| compound | space group | system | method | remark | result | measured |
|---|---|---|---|---|---|---|
| Au4CuIn | F-43m, cubic | - | LDA | - | formation enthalpy 0.2 eV/atom | - |
| Pb5C2Ge3 | R3m, rhombohedral | - | HSE06 | - | density of states within about 0.2 eV of the Fermi energy 0.159 states/eV per atom | - |
| MnScSb2 | P-3m1, trigonal | - | PBEsol | - | density of states within about 0.2 eV of the Fermi energy 0.686 states/eV per atom; Fermi-surface average of vF 3.433 10⁵ m/s; spin polarisation in the vicinity of the Fermi level -4.09 %; GH 41.17 GPa; Young's modulus E in the Hill approximation 103.8 GPa; C11 115.2 GPa | - |
| ordered Cs0.5K1.5S | P-4m2, tetragonal | - | vdW-DF-C09 | - | electron band mass 0.34 mₑ | - |
| BaBi2O6 | C2/c, monoclinic | - | SevenNet-0 (machine-learned potential) | - | incompressibility 72 GPa | - |
| NaMnBi | P4/nmm, tetragonal | - | r2SCAN | - | magnetic moment 0.0 μB per atom | - |
| SrCuMnGe2 | I-4m2, tetragonal | - | HSEsol | - | magnetic moment 0.8 μB per atom | - |
| BaTa4O6 | P4/mmm | - | r2SCAN | - | formation enthalpy -2.7 eV/atom | - |
| Si2H4O2SSe | Pc, monoclinic | - | rVV10 | - | orientationally averaged effective hole mass (harmonic average) 4.477 mₑ | - |
| Ru3Co2Rh3 | Pmm2, orthorhombic | +3% shear strain between [010] and [001] | PBEsol | - | magnetic moment 0.3 μB per atom | - |
| Na5NpO6 | C2/m, monoclinic | +2.25% biaxial strain in the (100) plane, other dimensions held | r²SCAN+D3(BJ)+SOC | doubtful | orientationally averaged effective hole mass (harmonic average) 6.732 mₑ | - |
| InSbSTe2 | Cm | - | PBEsol | - | cell parameter a 18.68 angstrom; lattice parameter b 4.211 angstrom; unit cell dimension c 7.132 angstrom; density ρ 6.251 g/cm³; average nearest-neighbor distance 2.766 angstrom; cell angle beta (conventional cell) 97.22 deg | - |
| ordered In0.6Al0.4P | R-3m, rhombohedral | - | r²SCAN+D3(BJ) | - | theoretical band gap Eg 0.0 eV | In0.6Al0.4P (alloy, P63mc): band gap = 2.23 eV (nanostructure, 300 K, photoluminescence) |
| SrFeBi2O6 | R3 | +3% uniaxial strain along [0001], other dimensions held | r2SCAN | - | maximum local spin moment 4.045 μB; strain energy 4.739 meV/atom; stress along the uniaxial loading direction (positive for tension) 3.893 GPa | - |
| Ir7Sn | Fm-3m, cubic | - | HSE06 | - | incompressibility 346 GPa | - |
| ordered In0.8Ga0.2As | I-4, tetragonal | - | AM05 | - | theoretical band gap Eg 0.0 eV | In0.8Ga0.2As (alloy, zinc blende, F-43m): band gap = 0.51 eV (film, 300 K, photoluminescence) |
| LiCdInSe3 | Cm, monoclinic | +3% biaxial strain in the (010) plane, other dimensions held | PBEsol+D3(BJ) | - | electron band mass 0.14 mₑ | - |
| Yb2O2S (ytterbium oxysulfide) | P-3m1, trigonal | at 3 GPa | DD-PBE0 | 4f levels left out | theoretical band gap Eg 4.5 eV | - |
| Ag3HfBr7 | Cm | - | AM05 | - | theoretical smallest valence-to-conduction band gap at the same k-point 2.469 eV | - |
| HgIn4As4S | R3m | - | PBEsol | - | cell volume per atom 28 Å³/atom | - |
| Ni9ZnGa2 | P4/mmm | - | r2SCAN | - | density of states within about 0.4 eV of the Fermi energy 0.734 states/eV per atom; spin polarisation in the vicinity of the Fermi level -52.58 %; maximum local spin moment 0.480 μB | - |
| CdInAsS | R3m | - | r2SCAN | - | cell volume per atom 27 Å³/atom | - |
| CuBC4N4 (copper(I) tetracyanoborate) | P-43m, cubic | -2% biaxial strain in the (110) plane | r2SCAN | - | strain energy 1.862 meV/atom; mean in-plane stress σ∥ (positive = tensile) -0.840 GPa | - |
| ZrSeTe | P3m1 | -1.2% biaxial strain in the (0001) plane | MGGAC | - | density of states within about 0.2 eV of the Fermi energy 0.171 states/eV per atom | - |
| Cr3Si-type Nb3Si | - | +2.4% uniaxial strain along [001], other dimensions held | r2SCAN | - | average nearest-neighbor distance 2.612 angstrom; min. Si–1NN distance 2.862 angstrom; longest Si–neighbour distance in the first coordination sphere 2.890 angstrom | - |
| CaYCu2Ga | Imm2, orthorhombic | on the lattice of CaYIr2Ga | r2SCAN | - | average nearest-neighbor distance 2.719 angstrom; mean Cu-site bond distance (CN = 10) 2.883 angstrom | - |
| Nb | Im-3m | +1.8% shear strain between [110] and [001] | PBEsol | - | density of states within about 0.2 eV of the Fermi energy 1.527 states/eV per atom; Fermi-surface average of vF 5.601 10⁵ m/s | - |
| SrPdH6 | R-3m, rhombohedral | - | HSE06 | - | theoretical band gap Eg 2.8 eV | - |
| YAg2Al2 | I4/mmm, tetragonal | - | LDA | - | theoretical band gap Eg 0.0 eV | - |
| VNb5Sn2 | P-4m2 | - | MACE-MPA-0 (machine-learned potential) | - | lowest Γ-point phonon frequency excluding acoustic modes (imaginary reported as negative) 79.21 cm⁻¹ | - |
| Li2MgSiS4 | I-4, tetragonal | +2% biaxial strain in the (001) plane, other dimensions held | HSE06 | - | electron band mass 0.49 mₑ | - |
| C12H8AuN5O3 | C2, monoclinic | - | LDA | doubtful: it includes the strain energy of another functional's geometry | formation enthalpy 0.0 eV/atom | - |